Computed values

Calculations on Co2PtNi (P4/mmm) with RPBE yield a volume of 12.5 Å³/atom. Calculations on AlIn3N4 (Cm) with LDA yield a volume of 13.8 Å³/atom. Calculations on TiW2NbO8 (Pmmm) (+3% uniaxial strain along [010]) with PBE yield a volume of 11.6 Å³/atom. With PBEsol, we obtain for SrBiSbO6 (P312) (at 20 GPa) a volume of 12.8 Å³/atom. Experiment gives Ba (Im-3m) a volume of 63.44 Å³/atom (300 K, diffraction). Calculations on Ba (P63/mmc) with revTPSS yield a volume of 62.5 Å³/atom. With r²SCAN, we obtain for Cr2Ga (I4/mmm) a volume of 12.2 Å³/atom. With PBEsol, we obtain for ordered Ba0.5Ca0.5TiO3 (Pm) (at 4 GPa) a volume of 11.8 Å³/atom. Calculations on Co3Ni3Sb2 (P4mm) with LDA yield a volume of 12.0 Å³/atom.